With GW (G0W0 from HSE06), we obtain for ZrPtS4 (P2/m) (-0.5% uniaxial deformation along [001]) a theoretical smallest direct gap of 2.152 eV. Calculations on niobium(IV) telluride (NbTe2) (P63/mmc) ((0001) biaxial strain, ε = +1%) with r2SCAN+D3(BJ) yield a density of states within about 0.4 eV of the Fermi energy of 0.645 states/eV per atom, a strain energy E_s of 1.877 meV/atom and a mean in-plane stress σ_∥ (positive = tensile) of 1.275 GPa. Calculations on ordered Si0.5Ge0.4Sn0.1 (Imm2) with DFT (PBEsol) yield an average volume per atom of 22.3 A^3/atom. With DFT (PBEsol), we obtain for KAg3ZnC6N6 (P312) (remark: doubtful: it relaxed to a cell whose proportions differ from the given one's by over 8%) an average volume per atom of 18.2 A^3/atom. Calculations on Nb2W5 (R-3m) ((11-20) biaxial strain, ε = -1%) with DFT (PBEsol) yield a density of states within about 0.2 eV of the Fermi energy of 0.411 states/eV per atom, a strain energy E_s of 5.052 meV/atom and a mean in-plane stress σ_∥ (positive = tensile) of -4.827 GPa. Calculations on Pb4Zr3O10 (I4/mmm) with MACE-MPA-0 (machine-learned potential) (remark: without LO-TO splitting) yield a top zone-centre optical mode of 727 cm-1. With DFT (PBEsol), we obtain for ordered In2.5Al0.5P2Bi (P3m1) an average volume per atom of 28.2 A^3/atom. Calculations on gamma-TiCu with r2SCAN+D3(BJ)-ATM yield an average volume per atom of 13.9 A^3/atom. In the lab, it shows a volume of 14.22 Å³/atom (diffraction). With rSCAN, we obtain for CoFePtNi (P4mm) a density of states within about 0.2 eV of the Fermi energy of 0.558 states/eV per atom, an average band velocity magnitude at E_F of 3.968 10⁵ m/s, a spin polarization near the Fermi level of -52.84 % and a highest spin magnetic moment among all atomic sites of 3.204 μ_B. Calculations on MnBPb (P21/m) (spin spiral, turn angle 90°) with r2SCAN meta-GGA (remark: doubtful) yield an energy relative to the ferromagnetically initialized state of 70.86 meV per Mn atom. With M08-HX, we obtain for Cs3RbRhO4 (Cm) (shear strain of +5.4% between the [010] and [100] directions) a highest spin magnetic moment among all atomic sites of 1.929 μ_B. Calculations on ordered CuCdS0.5Se1.5 (Cmmm) (lattice parameters set to Cu2Ge2SSe3 values) with DFT (PBEsol) yield a density of states within about 0.2 eV of the Fermi energy of 0.464 states/eV per atom. Calculations on Ti2N2O (C2/m) (lattice parameters set to Zr2N2O values) with DFT-LDA yield a theoretical smallest direct gap of 1.086 eV. Calculations on α-CF4 (C2/c) (at 0.5 GPa) with rVV10 (remark: doubtful) yield a direction-averaged hole mass m_h (harmonic mean) of 7.149 mₑ. Calculations on Ni3ZnO7 (R-3) ((0001) biaxial strain, ε_∥ = +2%, ε_⊥ = 0) with HSE06 hybrid DFT yield an average nearest-neighbour interatomic distance of 1.860 angstrom, a minimum first-shell distance around Zn of 1.971 angstrom and a maximum distance from Zn to its first-shell neighbors of 2.027 angstrom. Calculations on Sr2Pb4O4BrCl3 (P1) (-2% biaxial strain in the (001) plane) with rev-vdW-DF2 yield an average volume per atom of 24.0 A^3/atom. With r2SCAN meta-GGA, we obtain for ordered Pb2SnS1.5Se1.5 (Cm) ((100) biaxial strain, ε = -0.5%) a theoretical VBM–CBM gap of 0.47 eV. Calculations on V5NiSi2 (P-4m2) with HSE06 hybrid DFT yield a density of states within about 0.2 eV of the Fermi energy of 0.639 states/eV per atom. Calculations on ordered Sn1.5Si1.5N4 (C2) (uniaxial [001] strain of +1.5%, laterally clamped) with HSE06 hybrid DFT yield an average nearest-neighbour interatomic distance of 1.802 angstrom, a minimum first-shell distance around Si of 1.709 angstrom and a maximum distance from Si to its first-shell neighbors of 1.809 angstrom. With LAK, we obtain for Y2Pt3Pd3 (Pmmm) a density of states within about 0.2 eV of the Fermi energy of 0.564 states/eV per atom. With r2SCAN+rVV10, we obtain for Sn2TiTe2Se4 (C2/m) ((001) biaxial strain, ε = -2%) a theoretical VBM–CBM gap of 0.00 eV. With r2SCAN meta-GGA, we obtain for Co2Pt3Ni2 (I4mm) a total magnetic moment per atom of 0.92 μB per atom. Calculations on Cu3AgCd2Si2Te8 (C2) with r2SCANh yield a theoretical smallest direct gap of 1.246 eV. Calculations on C3H7NO2Se (P212121) with rVV10 yield a formation energy per atom of -0.44 eV per atom. Calculations on CdMg7S6Se2 (P3m1) (+3% biaxial strain in the (0001) plane, other dimensions held) with HSE06+BSE yield a BSE refractive index at 589 nm of 2.314. Calculations on Ti2Pt3Rh3 (R-3m) (lattice parameters set to Ti2Zn3Rh3 values) with rMS-RPBEl yield a density of states within about 0.2 eV of the Fermi energy of 0.497 states/eV per atom. With DFT (PBEsol), we obtain for CaRuPb2O6 (R-3) (R-3 ordered phase, 57% dissimilar pairs) a total magnetic moment per atom of 0.14 μB per atom. With AM05, we obtain for ordered Sr0.5Ba0.5O2 (C2/m) (remark: doubtful) a direction-averaged hole mass m_h (harmonic mean) of 3.264 mₑ. With r2SCAN meta-GGA, we obtain for CsCl-type cobalt monosilicide (Pm-3m) ((001) biaxial strain, ε = -1.5%) (remark: doubtful) a strain energy E_s of 5.215 meV/atom and a mean in-plane stress σ_∥ (positive = tensile) of -3.803 GPa. With HSE06 hybrid DFT, we obtain for ZrMo2SnS8 (P2/m) (external pressure of 4 GPa) a density of states within about 0.4 eV of the Fermi energy of 0.177 states/eV per atom. Calculations on Na2MnSnSe4 (I-4) with TASK yield an onset of the high-absorption region (α ≥ 10/μm) of 3.393 eV, a reflectance at 589 nm of 17.58 %, a refractive index at 589 nm of 2.444, an extinction coefficient k at 589 nm of 0.029, a refractive index at 193 nm of 2.041 and an extinction coefficient k at 193 nm of 1.176. Calculations on Y2GaAl4Si (Amm2) ((001) biaxial strain, ε = +0.75%) with r2SCAN meta-GGA yield an average volume per atom of 19.1 A^3/atom.